- orthorhombic NiGe in Pnma, (100) surface, 10.6 Å film: LDA density of states within about 0.2 eV of the Fermi level 0.424 states/eV per atom
- scheelite hafnium germanate: LDA (remark: doubtful: it includes the strain energy of another functional's geometry) formation energy -3.00 eV/atom
- CrNi2S4 in Fd-3m: PBE volume 15.5 Å³/atom
- GeIPSn in Pmn2_1, 2D sheet, 2-layer slab: HSE06@PBE (remark: doubtful: the k-points may have missed a band edge, or a crossing of bands) ionization potential 5.40 eV
- β-Ge3N4 in P63/m, (0001) surface, 4.7 Å film: PBEsol ionization potential 6.17 eV
- Cd2MgS3 in P3m1, neutral missing S atom (next to 1 Cd and 3 Mg), calculated in a cell of 24 atoms: HSE06@PBE computed widest gap near the Fermi level 2.210 eV, computed gap between filled and empty levels 2.210 eV
- AuPdSn8 in C222, (010)-oriented surface, 5.9-Å-thick slab: PBE mean distance to the nearest neighbour 2.800 Å, distance between the film's outermost nuclei 2.774 Å, shortest distance between two atoms 2.789 Å
- TaNb2P3 in P-6m2, V substituting for Nb, 1 in 8: PBE substitution energy 0.65 eV
- Ga3Y in P6_3/mmc, (0001)-oriented surface, 6.8-Å-thick slab: PBEsol (remark: doubtful) density of states within about 0.2 eV of the Fermi level 0.420 states/eV per atom
- cubic boron arsenide in F-43m: r²SCAN+D3(BJ) (remark: doubtful: the k-points may have missed a band edge, or a crossing of bands) computed widest gap near the Fermi level 1.472 eV, computed gap between filled and empty levels 1.472 eV [measured: band gap = 1.82 eV (cubic (zinc blende), single crystal, 300 K, UV-visible absorption)]
- BLaNiP in P4/nmm, (100)-oriented surface, 6.0-Å-thick slab: PBEsol mean distance to the nearest neighbour 2.133 Å, distance between the film's outermost nuclei 4.505 Å, shortest distance between two atoms 1.862 Å
- S3TeZr2 in P3m1, neutral missing S atom (site 1 of 3), calculated in a cell of 24 atoms: PBE+D3(BJ) density of states within about 0.4 eV of the Fermi level 0.383 states/eV per atom
- YGaO3 in R-3c: revPBE formation energy -2.47 eV/atom
- Ag2W3 in Fmmm, (010)-oriented surface, 8.9-Å-thick slab: AM05 (remark: doubtful: it includes the strain energy of another functional's geometry) surface energy 2.45 J/m2
- Al3AsIn3P3Sb2 in P31m, (10-10)-oriented surface, 12.6-Å-thick slab: PBE computed band gap 0.68 eV
- HfN2W in P-6m2, neutral interstitial B, calculated in a cell of 32 atoms: AM05 density of states within about 0.4 eV of the Fermi level 0.405 states/eV per atom